Compound & Space group & System & Method & Remark & Result & lab value \\
\hline
Ta4VN5 & P-6m2 & -0.8% biaxial strain in the (0001) plane & DFT-r2SCAN & - & N(E) within ~0.2 eV of EF 0.045 states/eV per atom; strain energy 3.609 meV per atom; average in-plane stress (tensile positive) -6.710 GPa & - \\
NbAs & I4_1md & +1.2% biaxial strain in the (001) plane & DFT-PBE & - & lowest optical-branch frequency at the BZ center (negative for an imaginary mode) 142.4 cm^-1 & - \\
ordered Sn0.5Si0.5O2 & P-3m1 & - & DFT-PBE & - & average electron effective mass 0.43 m0 & - \\
Ti2CN & R-3m & - & DFT-PBE & - & lattice constant a 3.032 Å; lattice parameter c 14.89 Å; D_calc 5.116 g cm⁻³; average distance from each atom to its closest neighbor 2.143 Å; shortest Ti–neighbor distance in the first coordination shell 2.140 Å; maximum first-shell bond length around titanium 2.152 Å & - \\
layered LiCoO2 & - & +3% biaxial strain in the (0001) plane & DFT-PBE & doubtful & static relative permittivity 20.2 & - \\
NiAs-type RhBi & - & - & LDA (VWN) & - & N(E) within ~0.2 eV of EF 0.680 states/eV per atom; Fermi velocity averaged over the Fermi surface 6.198 10⁵ m/s & - \\
Nb2B & P-3m1 & - & DFT-r2SCAN & doubtful: it includes the strain energy of another functional's geometry & ΔEf -0.35 eV/atom & - \\
ordered Ga3.5Al0.5NSb3 & R3m & - & DFT-PBE & - & N(E) within ~0.4 eV of EF 0.174 states/eV per atom & - \\
Ba2RuSnO6 & P4/mmm & - & DFT-PBE & not the ground state & D_calc 6.991 g cm⁻³; average distance from each atom to its closest neighbor 2.214 Å; lattice constant a 4.100 Å; lattice parameter c 8.342 Å; average distance from the Ru site to its 6 nearest neighbors 2.048 Å & - \\
B2NP & R3m & +3% biaxial strain in the (0001) plane, other dimensions held & HSE06@PBE & - & theoretical VBM–CBM gap 1.54 eV & - \\
MgCuO2 & P4/nmm & on the lattice of MgSnO2 & rev-vdW-DF2 & - & average distance from each atom to its closest neighbor 1.976 Å; average distance from the Cu site to its 4 nearest neighbors 1.982 Å & - \\
GaAlCO & P3m1 & at 15 GPa & RPBE & doubtful: the average over energy may be far from the value at the Fermi level itself, and can even change the other way & N(E) within ~0.2 eV of EF 0.100 states/eV per atom & - \\
Ca3SiGe5 & R3 & -0.8% biaxial strain in the (0001) plane & DFT-r2SCAN & - & theoretical VBM–CBM gap 0.00 eV & - \\
GeSi5N8 & Pm & +2% uniaxial strain along [010] & DFT-PBEsol & - & volume per atom 10.9 Å³/atom & - \\
ZnPbSeTe & P3m1 & on the lattice of ZnHgSeTe & DFT-PBE & - & theoretical VBM–CBM gap 0.00 eV & - \\
Au2AlSn & P-6m2 & -2.25% uniaxial strain along [0001] & revPBE & - & N(E) within ~0.2 eV of EF 0.299 states/eV per atom; Fermi velocity averaged over the Fermi surface 10.54 10⁵ m/s; strain energy 2.757 meV per atom; uniaxial stress (tension positive) -2.193 GPa & - \\
ordered Ba0.5Ca0.5NbO3 & P4/mmm & at 10 GPa & rev-vdW-DF2 & - & N(E) within ~0.2 eV of EF 0.237 states/eV per atom & - \\
In3NSb2 & P3m1 & - & DFT-PBEsol & - & volume per atom 27.6 Å³/atom & - \\
HfRu2N3 & P-3m1 & - & PBE+rVV10L & - & volume per atom 10.2 Å³/atom & - \\
Ti2Ta2Co5Ni & P4mm & -1% uniaxial strain along [001] & DFT-PBEsol & - & ⟨ε⊥⟩ 0.405 % & - \\
Sn3Sb4 & P63/m & - & DFT-PBEsol & - & lowest optical-branch frequency at the BZ center (negative for an imaginary mode) -27.22 cm^-1 & - \\
ordered TaGa0.5Al0.5 & Pmmm & -0.75% biaxial strain in the (001) plane & DFT-PBEsol & - & N(E) within ~0.2 eV of EF 0.388 states/eV per atom; Fermi velocity averaged over the Fermi surface 5.742 10⁵ m/s; strain energy 2.386 meV per atom; average in-plane stress (tensile positive) -2.981 GPa & - \\
MgCdSn2P4 & I-4 & - & DFT-PBEsol & - & lattice constant a 5.890 Å; lattice parameter c 11.50 Å; D_calc 4.145 g cm⁻³; average distance from each atom to its closest neighbor 2.524 Å & - \\
GaSbSe3 & R3m & at 8 GPa & DFT-r2SCAN & - & lattice constant a 3.715 Å; lattice parameter c 26.25 Å; D_calc 6.801 g cm⁻³; average distance from each atom to its closest neighbor 2.644 Å; average distance from the Ga site to its 6 nearest neighbors 2.691 Å & - \\
Tl2O & - & freestanding sheet, +3% biaxial strain in its plane & DFT-PBEsol & - & theoretical VBM–CBM gap 0.92 eV & - \\
InGaSSe & P3m1 & +3.6% biaxial strain in the (0001) plane, other dimensions held & PBE+D3(BJ) & - & strain energy 19.48 meV per atom; average in-plane stress (tensile positive) 3.157 GPa & - \\
ordered Sn0.5Ge0.5Se & Pmc2_1 & - & DFT (LDA) & - & volume per atom 23.4 Å³/atom & - \\
TiMo2ReSe8 & P-6m2 & - & DFT (LDA) & doubtful & N(E) within ~0.4 eV of EF 0.356 states/eV per atom & - \\
delta-AuSn & - & +1% uniaxial strain along [11-20] & DFT-PBEsol & - & volume per atom 22.6 Å³/atom & unstrained AuSn (P63/mmc): volume = 22.35 Å³/atom (diffraction) \\
Cu3Zn2 & R-3m & +3% biaxial strain in the (0001) plane & PET-OMAD-S (machine-learned potential) & - & volume per atom 12.7 Å³/atom & - \\
VTa2C3 & P-3m1 & - & DFT-PBE & - & volume per atom 10.6 Å³/atom & - \\
K2Y2S3O & Pm & - & DFT-r2SCAN & - & lattice constant a 6.746 Å; b-axis lattice constant 3.885 Å; lattice parameter c 7.671 Å; D_calc 3.189 g cm⁻³; average distance from each atom to its closest neighbor 2.649 Å; lattice angle β of the conventional cell 107.5 deg & - \\